crystal & space group & system & method & remark & result & measured \\
\hline
Sr2HfPbO6 & P4/mmm, tetragonal & - & r²SCAN & doubtful & CBM effective mass 0.29 m₀ & - \\
ordered Mg2Sn0.5Ge0.5 & P4/mmm, tetragonal & - & GGA-PBEsol & - & E_f -0.23 eV/atom & - \\
ordered Hf0.5Ti0.5B & Pmc2_1, orthorhombic & uniaxial strain ε = -2% along [100] & PET-MAD-S 1.6 (machine-learned potential) & - & volume per atom 11.6 Å³/atom & - \\
Ga6Al2TeSe7 & P3m1, trigonal & +1% (10-10) biaxial strain, out-of-plane dimension fixed & r2SCAN+D3(BJ) & - & CBM effective mass 0.49 m₀ & - \\
B3PAs2 & Imm2, orthorhombic & (100) plane strained biaxially by +2.4% & PBEsol+D3(BJ) & - & volume per atom 13.2 Å³/atom & - \\
SnSe2 & Ibam, orthorhombic & - & PET-MAD-S 1.6+D3(BJ) (machine-learned potential) & - & volume per atom 32.4 Å³/atom & SnSe2 (P-3m1): volume = 25.73 Å³/atom (diffraction) \\
ordered In0.5Ga0.5Se & P3m1, trigonal & - & PBE+D3(BJ) & - & a-axis lattice constant 3.892 angstrom; lattice constant c 32.75 angstrom; crystal density 5.293 g/cm³; mean nearest-neighbor separation 2.563 angstrom & - \\
Sn2AuIn & Fm-3m, cubic & - & GGA-PBEsol & doubtful & average DOS within approximately ±0.2 eV of the Fermi level 0.409 states/eV per atom; Fermi-surface average of v_F 7.740 10⁵ m/s & - \\
PbCdTe2 & Pmn2_1, orthorhombic & - & GGA-PBE & doubtful: the gap is so narrow that the bands may be crossed or inverted & theoretical minimum direct energy gap 0.588 eV & - \\
GeZrO4 & P-4m2, tetragonal & - & HSE06@PBE & - & theoretical bandgap energy 2.54 eV & - \\
ordered PbSi0.5Ge1.5 & Cm, monoclinic & - & revPBE & doubtful: it includes the strain energy of another functional's geometry & E_f 0.21 eV/atom & - \\
InAlPSb & P3m1 & - & GGA-PBE & - & volume per atom 28.0 Å³/atom & - \\
GeSi2C2Sn & Cm, monoclinic & (100) plane strained biaxially by -1.5% & GGA-PBEsol & - & volume per atom 14.8 Å³/atom & - \\
AlB2-type TaB2 & P6/mmm & at 4 GPa & GGA-PBE & - & a-axis lattice constant 3.084 angstrom; lattice constant c 3.310 angstrom; crystal density 12.34 g/cm³; mean nearest-neighbor separation 1.997 angstrom; shortest Ta–neighbor distance in the first coordination shell 2.431 angstrom; distance from tantalum to the furthest atom in its first coordination sphere 2.431 angstrom & TaB2 (AlB2 type, P6/mmm) at ambient pressure: density = 12.6 g/cm³ (X-ray density); TaB2 (hexagonal, P6/mmm) at ambient pressure: a = 3.078 Å \\
GePtS2Se2 & P3m1, trigonal & (0001) plane strained biaxially by -3% & PBE+D3(BJ) & doubtful: the average over energy may be far from the value at the Fermi level itself, and can even change the other way & average DOS within approximately ±0.4 eV of the Fermi level 0.178 states/eV per atom & - \\
Ce3ZrO8 & C2/m & - & GGA-PBEsol & - & lowest ω_opt(Γ) (< 0 if imaginary) 53.25 cm-1 & - \\
CaTiO3 & P4mm, tetragonal & - & rev-vdW-DF2 & - & volume per atom 11.8 Å³/atom & CaTiO3 (Pnma): volume = 11.17 Å³/atom (298 K, diffraction) \\
ordered Zr0.25Ti0.75S2 & C222, orthorhombic & (001) plane strained biaxially by -1.5% & r²SCAN & - & volume per atom 20.7 Å³/atom & - \\
BaCaTi2O6 & Fm-3m, cubic & - & MACE-MPA-0+D3(BJ) (machine-learned potential) & - & volume per atom 12.2 Å³/atom & - \\
Fe2CoPd & P4/mmm & - & EAM (force field) & without LO-TO splitting & highest phonon wavenumber at q = 0 (without LO–TO splitting) 283 cm-1 & - \\
MgCdCa8Se10 & P3m1, trigonal & - & GGA-PBEsol & - & harmonic mean of the directional hole effective masses 0.348 m₀ & - \\
Cs2PbSnCl6 & P4/m, tetragonal & - & GGA-PBEsol & - & theoretical bandgap energy 1.28 eV & - \\
TlO4Cl & F-43m, cubic & - & r²SCAN & doubtful & harmonic mean of the directional hole effective masses 2.936 m₀ & - \\
marcasite-type RuSb2 & Pnnm & - & TPSS & doubtful: the gap is so narrow that the bands may be crossed or inverted & theoretical bandgap energy 0.02 eV & band gap = 0.3 eV (powder, 300 K, thermal activation of conductivity) \\
TaSi3C4 & P3m1, trigonal & - & PET-MAD-S 1.6 (machine-learned potential) & - & bulk modulus B_0 210 GPa & - \\
Fe7Pt & Cmmm, orthorhombic & - & optB88-vdW & - & net magnetization 2.17 μB/atom & - \\
TlBiOSe & P4/mmm & - & HSE06 & - & theoretical bandgap energy 0.00 eV & - \\
CsFeS2 & Immm, orthorhombic & uniaxial strain ε = +1.5% along [010] & GGA-PBE & doubtful: it relaxed to a cell whose proportions differ from the given one's by over 8% & CBM effective mass 3.20 m₀ & - \\
ordered Sn0.25Ge0.75 & P-3m1, trigonal & - & PET-OMAD-S (machine-learned potential) & - & volume per atom 25.6 Å³/atom & - \\
bcc Fe & Im-3m, cubic & - & GGA-PBE & - & average DOS within approximately ±0.2 eV of the Fermi level 0.988 states/eV per atom; Fermi-surface average of v_F 3.820 10⁵ m/s; spin polarization near E_F 44.99 %; max. atomic spin moment m_s 2.284 μB; G_VRH 77.83 GPa; E_VRH 204.5 GPa & ordered moment = 2.22 μB (bcc, for Fe, polarised neutron diffraction), shear modulus = 81 GPa (industrial pure iron), Young's modulus = 212 GPa (polycrystal, 293 K, flexural resonance) \\
ordered ZnS0.5Se0.5 & R3m, rhombohedral & uniaxial strain ε = +1.2% along [0001] & Stillinger-Weber (force field) & - & volume per atom 21.5 Å³/atom & - \\
VNbN2 & P-3m1, trigonal & - & LDA & - & C13 201.2 GPa; C33 845.8 GPa; C44 297.0 GPa; Poisson's ratio ν_H in the Hill approximation 0.247; polycrystalline P-wave velocity 9.230 km/s; v_t (polycrystal) 5.352 km/s & - \\